[HSE06] La6AuIn2 (space group P-62m, hexagonal): atomic volume = 32.7 A^3/atom
[PET-OMat-S (machine-learned potential)] Pd3MnPtNi7 (space group Pmm2, orthorhombic): atomic volume = 12.6 A^3/atom
[PBEsol] LaCuRhGe2 (space group I-4m2, tetragonal): atomic volume = 18.1 A^3/atom
[SevenNet-l3i5 (machine-learned potential)] Nb4B2SnS (space group Amm2): atomic volume = 15.3 A^3/atom
[r²SCAN] Ca5LaN4 (space group C2/m, monoclinic): atomic volume = 20.5 A^3/atom
[PBEsol] Sr4Te3 (space group R-3m): atomic volume = 39.5 A^3/atom
[vdW-DF2] Y4SnSbSe2 (space group P2/m, monoclinic): atomic volume = 29.3 A^3/atom
[PBEsol] Pd5PtGe8 (space group P2/m, monoclinic): atomic volume = 17.2 A^3/atom
[PBEsol] Ti2Co (space group I4/mcm, tetragonal): atomic volume = 14.3 A^3/atom; vs observed: Ti2Co (Fd-3m): volume 12.70 Å³/atom (diffraction)
[r²SCAN] MnZn4Ga8 (space group Immm, orthorhombic): atomic volume = 16.1 A^3/atom
[SevenNet-0 (machine-learned potential)] VIr2Te4Se2 (space group Cm, monoclinic): atomic volume = 23.7 A^3/atom
[PET-OMat-S (machine-learned potential)] Ru2Ni7PtPd2 (space group I4mm, tetragonal): atomic volume = 12.5 A^3/atom
[r²SCAN] Pd2Cu7 (space group P-31m): atomic volume = 12.4 A^3/atom
[r²SCAN] Ba3ScAlO6 (space group Cmcm): atomic volume = 15.7 A^3/atom
[r²SCAN+D3(BJ)-ATM] Hf2PdCu2 (space group P4/mbm, tetragonal): atomic volume = 16.1 A^3/atom
[PBEsol] Na4HgP2 (space group R-3m, rhombohedral): atomic volume = 25.9 A^3/atom; vs observed: volume 26.32 Å³/atom (diffraction)